First-principles data

With HSE06@PBE, we obtain for ordered Ge₁.₅Si₁.₅N₄ [P6̄, #174] (biaxially strained by -0.75% in the (0001) plane) a calculated band gap of 4.65 eV.
With hybrid DFT (HSE06), we obtain for lead zirconium titanium oxide (Pb₂ZrTiO₆) [Pmm2, #25] a calculated band gap of 3.59 eV.
With SCAN, we obtain for ordered GeS₀.₅Te₀.₅ [Pm, #6] (biaxially strained by +0.8% in the (100) plane) a calculated band gap of 0.31 eV.
Calculations on NaCl-type AgCl (biaxially strained by +2% in the (001) plane) with r2SCAN+D3(BJ) yield a calculated band gap of 1.30 eV. In experiments on unstrained AgCl (Fm-3m), the band gap is 3.25 eV (0 K, indirect).
Calculations on gallium aluminum phosphide (GaAl₅P₆) [Cm, #8] with PBE0@PBE yield a calculated band gap of 2.88 eV.
Calculations on berlinite AlPO₄ with PBE+D3(BJ) yield a calculated band gap of 5.58 eV. In experiments on AlPO4 (phase not stated), the optical gap is 8.1 eV.
Calculations on Hf₃SSe₅ [R3, #146] (biaxially strained by -1% in the (0001) plane) with HSE06@PBE yield a calculated band gap of 1.20 eV.
Calculations on ordered Mg₀.₂₅Zn₀.₇₅O [P3m1, #156] (biaxially strained by -3.6% in the (0001) plane, cell otherwise fixed) with HSE06@PBE yield a calculated band gap of 3.14 eV. As measured, Mg0.25Zn0.75O (alloy, wurtzite, P63mc) has a band gap of 3.8 eV (film, 300 K, optical absorption).
Calculations on zirconium chloride (ZrCl₄) [P2/c, #13] (+3.6% shear, axes [001] and [010]) with PBE+D3(BJ) yield a calculated band gap of 3.55 eV.
With DFT (PBE), we obtain for magnesium zinc selenide (MgZn₅Se₆) [P3m1, #156] (biaxially strained by +1.6% in the (101̄0) plane, cell otherwise fixed) a calculated band gap of 1.64 eV.
With hybrid DFT (HSE06), we obtain for scandium gallium oxide (ScGa₃O₆) [Cm, #8] (biaxially strained by +2.4% in the (001) plane) a calculated band gap of 4.44 eV.
Calculations on titanium tantalum vanadium silicide (TiTaVSi₆) [P2, #3] (uniaxial strain ∥ [010]: +2%) with DFT (r2SCAN) yield a calculated band gap of 0.00 eV.